At the WC level, the (010) surface of In2GaAl3P3As3 (Cm) (6.1 Å film) shows a calculated electronic band gap of 0.56 eV. According to DFT-r2SCAN, a neutral S vacancy (next to 4 Bi and 2 Sb) in a sheet of Bi₃SbS₃Te₃ (20 atoms per supercell) has a calculated widest gap in the density of states around E_F of 0.735 eV and a calculated E_gap (HOMO-LUMO) of 0.735 eV. At the DFT-PBE level, the (11-20) surface of YScAl2N4 (R-3m) (7.8 Å film) shows a CBM depth below vacuum of 2.61 eV. According to r²SCAN+D3(BJ)-ATM, Sb-site Te in Al₄P₂AsSb (R3m) (1 in every 4 substituted) has a substitutional energy of 0.23 eV. According to optB88-vdW, a sheet of TaMoSe4 (Cm) (1 layer) has an electron work function of 5.57 eV. At the rev-vdW-DF2 level, a 2D sheet of α-GeSe (Pnma) (layer count 3) shows an ionization potential (IP) of 4.72 eV. Experiment gives GeSe (orthorhombic (GeS-type, Pnma)) an ionisation energy of 5.47 eV (photoemission). At the DFT-PBE level, the (0 0 1) face of fcc Au (thickness t = 8.3 Å) shows an average nearest-neighbour interatomic distance of 2.917 angstrom, a slab thickness between the outermost nuclei of 6.172 angstrom and a shortest interatomic distance of 2.917 angstrom. According to DFT-PBE, the (001) surface of MnP-type WP (Pnma) (9.4 Å film) has an electron work function of 4.83 eV.